First-principles data

Cl2PRbS2 (C2/c, monoclinic) / r2SCAN+rVV10 / volume per atom: 28.3 Å^3/atom
O3-NaO2Rh (R-3m, rhombohedral) / r2SCAN+rVV10 / volume per atom: 10.6 Å^3/atom; vs measured: volume 10.75 Å³/atom (diffraction)
Cl4I2Sn (Pca2_1, orthorhombic) / r2SCAN+rVV10 / volume per atom: 36.0 Å^3/atom
platinum zirconium selenide PtZrSe4 (P2/c, monoclinic) / r2SCAN+rVV10 / volume per atom: 23.8 Å^3/atom